Computed values

[r²SCAN+rVV10] AgCu₃ [I4/mmm]: volume = 12.8 Å³ per atom
[PET-OMat-S (machine-learned potential)] TiMoCN [R3m], at a pressure of 7.5 GPa: volume = 9.8 Å³ per atom
[GGA-PBEsol] Ca4SeTe3 [R3m]: volume = 40.6 Å³ per atom
[GGA-PBEsol] cubic Sr₂Si [Fm3̄m]: volume = 35.8 Å³ per atom [measured: Sr2Si (Pnma): volume 33.35 Å³/atom (diffraction)]
[r2SCAN meta-GGA] AgCu₃KCs₃ [Pmm2]: volume = 37.9 Å³ per atom
[r2SCAN meta-GGA] AlIn₂P₃ [Cm]: volume = 20.8 Å³ per atom
[GGA-PBEsol] Ca₆S₅ [C2/m]: volume = 24.2 Å³ per atom
[HSE06 hybrid DFT] AgMnInS3 [P1]: volume = 24.0 Å³ per atom